Simulation summary

## Bi2WO6 in Aea2, -2% biaxial strain in the (100) plane
DD-RSH-CAM results
calculated smallest direct gap: 3.936 eV

## TiRuNi3Co3 in Amm2, #38, cell parameters taken from TiRuNi3Al3
PBEsol results
density of states within about 0.2 eV of the Fermi level: 1.426 states/eV per atom
spin polarisation near the Fermi level: -65.40 %
largest spin moment on one atom: 1.662 μB

## Ta5Au3 in P4/mmm, #123
r2SCAN results
volume: 17.5 Å³/atom

## Sn4S7Te in P3m1, #156, cell parameters taken from W4S7Te
rVV10 results
mean distance to the nearest neighbour: 2.596 Å
mean distance from the Sn site to its 6 nearest neighbours: 2.631 Å

## NbMoRuCo in F-43m, #216
r2SCAN results
density of states within about 0.2 eV of the Fermi level: 0.884 states/eV per atom
mean Fermi velocity: 3.268 10⁵ m/s
spin polarisation near the Fermi level: 3.99 %
largest spin moment on one atom: 1.949 μB

## TiMn2In in P4/mmm, #123
TM results
remark: doubtful
density of states within about 0.2 eV of the Fermi level: 0.457 states/eV per atom
mean Fermi velocity: 2.471 10⁵ m/s
spin polarisation near the Fermi level: -39.64 %
largest spin moment on one atom: 2.161 μB

## stannite-type copper cadmium tin selenide, +2.25% [100]/[001] shear strain
SOGGA results
energy relative to the unstrained cell: 1.055 meV/atom
shear stress: 0.642 GPa

## LiTaO3 (lithium tantalate) in Pnma, #62
HSE06 results
volume: 10.4 Å³/atom
expt.: LiTaO3 (R3c): volume 10.57 Å³/atom (293 K, diffraction)

## RhSn2 in Cmce, #64, -1% [100] uniaxial strain
r2SCAN results
lattice constant a: 12.18 Å
lattice constant b: 6.346 Å
lattice constant c: 6.337 Å
density: 9.227 g/cm³
mean distance to the nearest neighbour: 2.754 Å
shortest distance from Rh to its first shell of neighbours: 2.743 Å
expt.: unstrained RhSn2 (CoGe2 type): density 9.39 g/cm³ (low-temperature form)

## NiZn2Cu4 in R3m, #160
HSE06 results
calculated band gap: 0.00 eV

## MoInOF2 in P4/mmm
LDA results
density of states within about 0.2 eV of the Fermi level: 0.604 states/eV per atom

## Ac2SeH4 in R-3m, #166, cell parameters taken from Ac2SH4
HSE06 results
calculated band gap: 3.56 eV

## Ta2MoWS8 in Pmm2, #25
LDA results
remark: doubtful: it includes the strain energy of another functional's geometry
formation energy: -1.14 eV/atom

## Zn4SSe3 in Amm2, #38, -1.5% [010] uniaxial strain
r2SCAN results
electron effective mass: 0.15 m_e

## Cd6ZrO8 in Fm-3m, #225, pressure: 2 GPa
mBEEF results
calculated band gap: 0.80 eV

## CuGaSiSe4 in C2
optB88-vdW results
calculated band gap: 1.43 eV

## TiNiGeSi in Pmn21, #31
r2SCAN results
calculated band gap: 0.00 eV

## K2AgAsSeS3 in Cm
PBEsol results
median energy of the optical transitions: 4.676 eV

## RbScTe2 in P63/mmc, #194
r2SCAN results
bulk modulus: 32 GPa

## C5H5Cl3Ti in P21/m, #11
HSE06+D3(BJ) results
remark: doubtful
electron effective mass: 3.74 m_e

## Al2NbVO8 in Pmma, #51
HSE06 results
longest distance from O to its first shell of neighbours: 1.838 Å

## Ti5VC6 in C2/m, #12, cell parameters taken from Hf5VC6
r2SCAN results
mean distance to the nearest neighbour: 2.259 Å
mean distance from the Ti site to its 6 nearest neighbours: 2.288 Å

## HgPb4SSe4 in R3m, #160
PBEsol results
hole mass (harmonic mean over directions): 0.542 m_e

## bismuthinite (bismuth sulfide)
r2SCAN+D3(BJ) results
formation energy: -0.50 eV/atom
expt.: formation enthalpy -143.1 kJ/mol, or -0.2966 eV/atom (orthorhombic, 298 K)